Computed values

Formula & Space group & Case & expt. & Theory & Result \\
\hline
rhombohedral AgF$_{2}$Li & R-3m, #166 & under uniaxial strain of -1% in the [1-100] direction & - & DFT (PBE) & unit-cell parameter a 3.023 angstrom; lattice parameter c 18.91 angstrom; ρ$_{calc}$ 5.053 g/cm³; ⟨d$_{NN}$⟩ 2.051 angstrom; minimum distance from F to its nearest neighbors 2.041 angstrom; longest center-to-vertex distance in the F coordination polyhedron 2.079 angstrom \\
Ti2PdAu & Pmm2 & +1.5% uniaxial strain along [001] & - & DFT (PBEsol) & unit-cell parameter a 2.750 angstrom; unit-cell edge length b 4.595 angstrom; lattice parameter c 4.975 angstrom; ρ$_{calc}$ 10.54 g/cm³; ⟨d$_{NN}$⟩ 2.749 angstrom; minimum distance from Pd to its nearest neighbors 2.749 angstrom \\
W2Mo3N5 & P-6m2 & - & - & DFT (PBE) & unit-cell parameter a 2.872 angstrom; lattice parameter c 14.40 angstrom; ρ$_{calc}$ 11.71 g/cm³; ⟨d$_{NN}$⟩ 2.177 angstrom; minimum distance from N to its nearest neighbors 2.160 angstrom; longest center-to-vertex distance in the N coordination polyhedron 2.241 angstrom \\
MoPt2-type Ni$_{2}$V & - & -1% (100) biaxial strain & Ni2V (Immm): a = 2.559, b = 3.549, c = 7.641 Å (diffraction, on the paper's own axes) & r2SCAN meta-GGA & unit-cell parameter a 2.531 angstrom; unit-cell edge length b 3.498 angstrom; lattice parameter c 7.467 angstrom; ρ$_{calc}$ 8.458 g/cm³; ⟨d$_{NN}$⟩ 2.478 angstrom; minimum distance from V to its nearest neighbors 2.478 angstrom \\
orthorhombic MoW$_{2}$ & Fmmm, #69 & - & - & DFT (PBE) & unit-cell parameter a 3.175 angstrom; unit-cell edge length b 4.497 angstrom; lattice parameter c 13.49 angstrom; ρ$_{calc}$ 15.99 g/cm³; ⟨d$_{NN}$⟩ 2.749 angstrom \\
rhombohedral Al$_{4}$NiRhRu$_{2}$ & R-3m, #166 & under uniaxial strain of -1% in the [0001] direction & - & DFT (PBE) & unit-cell parameter a 4.216 angstrom; lattice parameter c 20.39 angstrom; ρ$_{calc}$ 7.490 g/cm³; ⟨d$_{NN}$⟩ 2.521 angstrom; minimum distance from Rh to its nearest neighbors 2.552 angstrom; longest center-to-vertex distance in the Rh coordination polyhedron 2.583 angstrom \\
rhombohedral N$_{7}$NbTi$_{2}$Zr$_{4}$ & R-3m, #166 & - & - & DFT (PBE) & unit-cell parameter a 3.167 angstrom; lattice parameter c 54.26 angstrom; ρ$_{calc}$ 6.886 g/cm³; ⟨d$_{NN}$⟩ 2.227 angstrom; minimum distance from Nb to its nearest neighbors 2.225 angstrom; longest center-to-vertex distance in the Nb coordination polyhedron 2.225 angstrom \\
monoclinic AlGaInLuO$_{6}$ & Cm, #8 & under uniaxial strain of +1.2% in the [010] direction & - & DFT (PBE) & unit-cell parameter a 12.04 angstrom; unit-cell edge length b 3.301 angstrom; lattice parameter c 6.060 angstrom; ρ$_{calc}$ 6.700 g/cm³; ⟨d$_{NN}$⟩ 1.940 angstrom; minimum distance from Lu to its nearest neighbors 2.206 angstrom \\
rhombohedral AlO$_{4}$ScZn & R3m, #160 & - & - & DFT (PBEsol) & unit-cell parameter a 3.250 angstrom; lattice parameter c 26.02 angstrom; ρ$_{calc}$ 4.213 g/cm³; ⟨d$_{NN}$⟩ 1.971 angstrom \\
cubic CuNi$_{2}$Sn & F-43m, #216 & under 6 GPa pressure & - & r2SCAN meta-GGA & unit-cell parameter a 5.867 angstrom; ρ$_{calc}$ 9.855 g/cm³; ⟨d$_{NN}$⟩ 2.541 angstrom; minimum distance from Ni to its nearest neighbors 2.541 angstrom; longest center-to-vertex distance in the Ni coordination polyhedron 2.541 angstrom; volume change -3.289 % \\
orthorhombic ordered Cd$_{0.1}$Zn$_{0.9}$ & Amm2, #38 & under 2.5 GPa pressure & - & r2SCAN meta-GGA & unit-cell parameter a 4.415 angstrom; unit-cell edge length b 2.751 angstrom; lattice parameter c 23.98 angstrom; ρ$_{calc}$ 7.992 g/cm³; ⟨d$_{NN}$⟩ 2.685 angstrom \\
rhombohedral Ag$_{2}$CoCu$_{2}$ & R3m, #160 & +1.5% (0001) biaxial strain & - & DFT (PBEsol) & unit-cell parameter a 2.725 angstrom; lattice parameter c 31.95 angstrom; ρ$_{calc}$ 9.744 g/cm³; ⟨d$_{NN}$⟩ 2.600 angstrom; minimum distance from Cu to its nearest neighbors 2.470 angstrom; longest center-to-vertex distance in the Cu coordination polyhedron 2.725 angstrom \\
monoclinic ordered Hf$_{0.25}$Zr$_{0.5}$Ti$_{0.25}$O$_{2}$ & Pm, #6 & under uniaxial strain of +1% in the [001] direction & - & DFT (PBEsol) & unit-cell parameter a 6.306 angstrom; unit-cell edge length b 3.936 angstrom; lattice parameter c 9.557 angstrom; ρ$_{calc}$ 3.758 g/cm³; ⟨d$_{NN}$⟩ 1.933 angstrom; minimum distance from O to its nearest neighbors 1.800 angstrom \\
trigonal ordered SnS$_{0.2}$Se$_{1.8}$ & P3m1, #156 & - & - & PBE+D3(BJ) & unit-cell parameter a 3.824 angstrom; lattice parameter c 29.92 angstrom; ρ$_{calc}$ 5.856 g/cm³; ⟨d$_{NN}$⟩ 2.713 angstrom \\
monoclinic Li$_{2}$O$_{3}$Ti & C2/c, #15 & - & Li2O3Ti (β, C2/c): density = 3.413 g/cm³ (ceramic, biphasic sample, nominal 20 mol% Li2O3Ti in Li4SiO4, XRD Rietveld refinement) & DFT (PBE) & unit-cell parameter a 5.224 angstrom; unit-cell edge length b 8.634 angstrom; lattice parameter c 5.090 angstrom; ρ$_{calc}$ 3.435 g/cm³; ⟨d$_{NN}$⟩ 1.999 angstrom; conventional-cell β 112.4 degrees \\
tetragonal ordered Sc$_{0.6}$In$_{0.4}$N & I4/mmm, #139 & - & - & DFT (PBE) & unit-cell parameter a 3.240 angstrom; lattice parameter c 23.13 angstrom; ρ$_{calc}$ 5.943 g/cm³; ⟨d$_{NN}$⟩ 2.256 angstrom \\